First-principles data

| Crystal | Space group | experiment | Method | Volume per atom [A^3/atom] |
|---|---|---|---|---|
| LiIn2AsTe2 | P-4m2 | - | r²SCAN+rVV10 | 31 |
| LiTi3S6 | P-3m1 | - | r²SCAN+rVV10 | 18 |
| Hf3C2S | P63/mmc | - | r²SCAN | 14 |
| La5Si4 | P41212 | volume = 27.78 Å³/atom (diffraction) | r²SCAN | 28 |
| In5O5(OH)Cl4 | P21/m | - | optB86b-vdW | 18 |
| ZrNiAu2 | Pmmn | - | r²SCAN | 16 |
| Ag2HfI2Cl4 | P2/c | - | r²SCAN+rVV10 | 30 |
| AcSn3 | R-3m | - | r²SCAN | 30 |